First-principles data

Br36HgRb12U5 (space group #2) | r2SCAN+U | volume 38.1 Å³ per atom
MoTcO6 (space group Fm-3m) | DFT-r2SCAN | volume 13.3 Å³ per atom
CuGe4NiY6 (space group #13) | DFT-r2SCAN | volume 22.4 Å³ per atom
Na3Cd2SbO6 (space group C2/c) | DFT-r2SCAN | volume 12.6 Å³ per atom
C2TiW2 (space group #166) | DFT-r2SCAN | volume 11.4 Å³ per atom
CuO2Tl (space group #166) | DFT-r2SCAN | volume 15.3 Å³ per atom
In2Na5S4SbTe4 (space group #3) | DFT-r2SCAN | volume 29.6 Å³ per atom
α-quartz-type AsGaO4 | r2SCAN+rVV10 | volume 13.3 Å³ per atom; vs experiment: volume 13.61 Å³/atom (173 K, diffraction)
Ag2AlIn2LiMg4S10 (space group #5) | DFT-r2SCAN | volume 22.8 Å³ per atom
Cd3Mg2N4Na2Zr8 (space group #156) | DFT-r2SCAN | volume 19.4 Å³ per atom
Be4Ni3Pt2 (space group #139) | DFT-r2SCAN | volume 10.1 Å³ per atom
Be4W2H12C3O8F4 (space group #36) | r2SCAN+rVV10 | volume 9.9 Å³ per atom
CsNbTe3 (space group C2221) | r2SCAN+rVV10 | volume 35.5 Å³ per atom
AsGa2Ge2Te (space group #164) | DFT-r2SCAN | volume 25.8 Å³ per atom
CsTh2Sb3 (space group P-3m1) | r2SCAN+rVV10 | volume 38.6 Å³ per atom
GaO3Sc (space group #12) | DFT-r2SCAN | volume 11.8 Å³ per atom
BaGe3Sr (space group #63) | DFT-r2SCAN | volume 28.7 Å³ per atom
F4Ge9Se16 (space group #1) | r2SCAN+rVV10 | volume 25.9 Å³ per atom
Li8Ba3Ca3Si4N12 (space group C2/m) | r2SCAN+rVV10 | volume 12.1 Å³ per atom
Be3MgSe4 (space group #6) | r2SCAN+rVV10 | volume 19.2 Å³ per atom
Cd4Mg11Te16Tl2 (space group #8) | DFT-r2SCAN | volume 34.4 Å³ per atom
AuCu3S2 (space group #166) | DFT-HSE06 | volume 21.6 Å³ per atom
SrNi4B (space group P6/mmm) | DFT-r2SCAN | volume 12.9 Å³ per atom
defect stannite Ga2S4Zn | DFT-r2SCAN | volume 20.8 Å³ per atom
Hf2N5Sc3 (space group #139) | r2SCAN+rVV10 | volume 11.3 Å³ per atom
BaY4Au4 (space group Immm) | DFT-r2SCAN | volume 27.9 Å³ per atom
MoTiV (space group #156) | DFT-r2SCAN | volume 15.2 Å³ per atom
Na8S31Ti8 (space group #1) | r2SCAN+rVV10 | volume 21.0 Å³ per atom
CMoV (space group #14) | DFT-r2SCAN | volume 11.6 Å³ per atom
PtGe2 (space group Pnnm) | DFT-r2SCAN | volume 17.7 Å³ per atom; vs experiment: volume 17.39 Å³/atom (diffraction)
BiSiAsO6 (space group P312) | DFT-r2SCAN | volume 11.2 Å³ per atom
Hf5N2 (space group C2/c) | DFT-r2SCAN | volume 16.5 Å³ per atom